Computed values

With rev-vdW-DF2, we obtain for S₄Se₄Sn₃Ti [Pm] (under uniaxial strain of -3% in the [010] direction) a volume per atom of 23.7 Å3/atom.

With DFT-PBEsol, we obtain for BaCuTe2 [P4/nmm] (+1% biaxial strain in the (001) plane) a volume per atom of 29.8 Å3/atom.

With WC, we obtain for HfPo [P6₃/mmc] a volume per atom of 25.4 Å3/atom. In the lab, it shows a volume of 23.95 Å³/atom (diffraction).

Calculations on MoW₅ [C2/m] ((100) in-plane biaxial strain of +3.6%) with PET-OMat-S (machine-learned potential) yield a volume per atom of 16.8 Å3/atom.

Calculations on La4GeP2Se [Imma] with DFT-PBEsol yield a volume per atom of 27.5 Å3/atom.

With DFT-r2SCAN, we obtain for AsCoNi [P-62m] a volume per atom of 11.9 Å3/atom.

With Stillinger-Weber (force field), we obtain for ordered HgS₀.₂₅Se₀.₅Te₀.₂₅ [Pmm2] (pressurized to 2 GPa) a volume per atom of 27.6 Å3/atom.

Calculations on Cr3As [Pm-3n] with SOGGA yield a volume per atom of 11.5 Å3/atom.

Calculations on high-temperature hexagonal Al₂BaO₄ ((0001) in-plane biaxial strain of -2.4%) with optPBE-vdW yield a volume per atom of 14.7 Å3/atom. Experiment gives unstrained Al2BaO4 (P6322) a volume of 14.88 Å³/atom (diffraction).

With DFT-r2SCAN, we obtain for AuTaF6 [P42/mcm] a volume per atom of 15.1 Å3/atom.

Calculations on Al₃Co₂Pt [P4/mmm] with mBEEF yield a volume per atom of 12.1 Å3/atom.

Calculations on CdHg₃Te₇Zn₃ [R3m] ((0001) in-plane biaxial strain of +1.2%) with DFT-r2SCAN yield a volume per atom of 33.0 Å3/atom.

With PET-OMat-S (machine-learned potential), we obtain for ordered Sr₀.₈Ca₀.₂S [I4/mmm] a volume per atom of 27.0 Å3/atom.

With DFT-r2SCAN, we obtain for Cs2TlCl5 [I4mm] a volume per atom of 37.1 Å3/atom. In the lab, Cs2TlCl5 (Pnma) shows a volume of 32.49 Å³/atom (diffraction).

With rVV10, we obtain for CuO₂Sn [C2/m] a volume per atom of 17.6 Å3/atom.

Calculations on Ti6CoPt [I4/mmm] with DFT-HSE06 yield a volume per atom of 15.5 Å3/atom.

Calculations on AgNaS₄SnZn [I-4] ((100) in-plane biaxial strain of +1%) with DFT-HSE06 yield a volume per atom of 24.1 Å3/atom.

Calculations on CoGe₂La [Cmcm] with DFT-r2SCAN yield a volume per atom of 19.2 Å3/atom.

Calculations on ordered PbSi₀.₆Ge₀.₄ [Cm] with HSE03 yield a volume per atom of 30.4 Å3/atom.

With MACE-MPA-0 (machine-learned potential), we obtain for Mg₆O₈Sn [Fm-3m] ((001) in-plane biaxial strain of +0.75%) a volume per atom of 11.0 Å3/atom.

Calculations on GaV₂ [Cmcm] with DFT-PBEsol yield a volume per atom of 13.3 Å3/atom.

With SG4, we obtain for Mo (under uniaxial strain of +2.4% in the [001] direction) a volume per atom of 15.5 Å3/atom. In the lab, unstrained Mo (Im-3m) shows a volume of 15.58 Å³/atom (diffraction).

With vdW-DF, we obtain for NbSe₄W [Pm] a volume per atom of 24.1 Å3/atom.

Calculations on BrFeN₃O₃ [P6₃mc] with r2SCAN+D3(BJ) yield a volume per atom of 17.4 Å3/atom.